First-principles data

We ran r²SCAN on RbKZnO2 (space group I4mm) and found that its V/N is 21.6 Å^3/atom.
When bismuth tantalate (BiTaO4) (space group Cmc21) is calculated with PBEsol, the V/N is 13.8 Å^3/atom. As measured, BiTaO4 (Pnna) has a volume of 13.72 Å³/atom (diffraction).
We ran vdW-DF on HfSn2S6 (space group R-3) and found that its V/N is 25.7 Å^3/atom.
When Sn5GeSi3C3 (space group Cm) (+1% isotropic strain within the (010) plane) is calculated with LDA, the V/N is 19.8 Å^3/atom.
We ran LDA on Y2ScCu (space group P4mm) and found that its V/N is 22.7 Å^3/atom.
We ran r²SCAN+D3(BJ)-ATM on Ga4N3As (space group P3m1) (+1.5% biaxial strain in the (10-10) plane) and found that its V/N is 13.9 Å^3/atom.
When AgAlSiS4 (space group I-4) is calculated with PBEsol, the V/N is 21.4 Å^3/atom.
When ordered CaS0.5Te0.5 (space group R-3m) is calculated with r²SCAN, the V/N is 27.6 Å^3/atom.
When TiZr2Zn3 (space group P4/mmm) is calculated with PET-OMat-S (machine-learned potential), the V/N is 17.6 Å^3/atom.
We ran PBEsol on WRu4Al3 (space group I4/mmm) (-0.75% uniaxial strain along [100]) and found that its V/N is 13.5 Å^3/atom.
We ran SOGGA11 on ZnHOF (space group R3m) (initial symmetry R3m) and found that its V/N is 11.9 Å^3/atom. Measurements on ZnHOF (Pnma) find a volume of 9.38 Å³/atom (diffraction).
We ran r²SCAN on Ta2WB2 (space group P4/mbm) and found that its V/N is 12.2 Å^3/atom.
We ran r²SCAN on RbKBaSnI6 (space group R3) and found that its V/N is 50.3 Å^3/atom.
When AlCd (space group P-6m2) (1 + 1 superlattice) is calculated with HSE06, the V/N is 20.2 Å^3/atom.
We ran HSE06 on Ga3AlSb2As2 (space group Fmm2) and found that its V/N is 25.9 Å^3/atom.
We ran MS1 on WMoC (space group P-3m1) and found that its V/N is 12.4 Å^3/atom.